- MgZnSSe (Pmm2, No. 25), +1% equibiaxial strain in (001): LAK E_strain 1.000 meV atom⁻¹, average in-plane stress (tensile positive) 0.780 GPa
- M'-GdTaO4, +2% equibiaxial strain in (001): PBEsol+SOC magnetic moment per atom 1.16 μ_B/atom; vs measured: unstrained GdTaO4 (C2/c): saturation moment per atom 1.147 μB (powder, saturating magnetisation at 2 K and 9 T)
- RbLaSnBr6 (P312): sX-LDA calculated direct band gap 3.935 eV
- Hf2Nb2CN3 (Pmmm): DFT (PBEsol) formation energy per atom -1.46 eV atom⁻¹
- Ti2Pd3 (C2/m): SOGGA formation energy per atom -0.59 eV atom⁻¹
- Li2TlI3 (P-4m2), at 2 GPa: DFT (PBEsol) lowest zone-center optical phonon frequency (negative if imaginary) 19.90 cm^-1, ε∞ (isotropic average) 4.787, zero-frequency electronic refractive index (directional average) 2.188, birefringence (ne − no) -0.102
- TiIr3O8 (R-3, No. 148): TPSS DOS near EF (about ±0.4 eV) 0.452 states/eV per atom
- K2ZnSiTe4 (I-42m, No. 121): N12 Debye characteristic temperature from elastic data 159.4 K
- Rb2Li2SnO4 (C2/m, No. 12): HSE06 hybrid DFT calculated direct band gap 4.582 eV
- Ba2ScO3F (P4/nmm): HSE06 hybrid DFT Debye characteristic temperature from elastic data 368.3 K
- Al3N2Sb (P3m1, No. 156): HSE06 hybrid DFT volume 15.2 Å³/atom
- Zr2Cd3 (P4/nmm, No. 129): r2SCAN+SOC volume 21.4 Å³/atom
- Li6PO5I (F-43m, No. 216): r2SCAN meta-GGA lattice constant a 8.405 Å, ρ 3.127 g cm⁻³, mean NN distance 1.874 Å
- RbLi2BiBr6 (R-3, No. 148): r2SCAN meta-GGA effective mass of electrons 0.88 m₀
- RbMg4P2As (P4/mmm, No. 123), +2.4% [100] uniaxial strain: PBEsol+D3(BJ) (remark: without LO-TO splitting) maximum zone-center phonon frequency (no LO-TO splitting) 368 cm^-1
- LaScO3 (P-6m2, No. 187): HSE06 hybrid DFT calculated Eg 2.87 eV; vs measured: LaScO3 (Pnma): band gap 6.0 eV (onset of optical conductivity)
- HfZrMoCo (P4mm, No. 99): DFT (PBEsol) K0 166 GPa
- MgSc2Zr (P4mm, No. 99): PET-MAD-S 1.6 (machine-learned potential) G_VRH 24.48 GPa, Young's modulus (Voigt–Reuss–Hill average) 63.80 GPa, C11 89.84 GPa, C12 23.15 GPa, C13 47.77 GPa, C33 69.77 GPa
- NbW (Imma, No. 74): r2SCAN meta-GGA lattice constant a 4.552 Å, length of lattice vector b 4.562 Å, unit-cell parameter c 6.449 Å, ρ 13.72 g cm⁻³, mean NN distance 2.789 Å, mean nearest-neighbour (NN) distance of tungsten for a coordination number of 8 2.791 Å
- MgTe (F-43m, No. 216), -2% [110] uniaxial strain: PET-OMAD-S (machine-learned potential) directionally averaged lattice thermal conductivity κL at 300 K 9.495 W/(m·K), isotopically pure lattice thermal conductivity κ_pure at 300 K, averaged over x, y and z 9.804 W/(m·K)
- Ag2InBiCl6 (R3, No. 146): DFT-LDA calculated direct band gap 2.369 eV
- FeNbO4 (F222, No. 22): r2SCAN+rVV10 magnetic moment per atom 0.00 μ_B/atom
- Cu2CdGeSSe3 (Cm, No. 8), at 4 gigapascals: HSE12s calculated Eg 1.41 eV
- Sr2BiNbO6 (C2/m, No. 12): MACE-MPA-0 (machine-learned potential) lowest zone-center optical phonon frequency (negative if imaginary) -51.15 cm^-1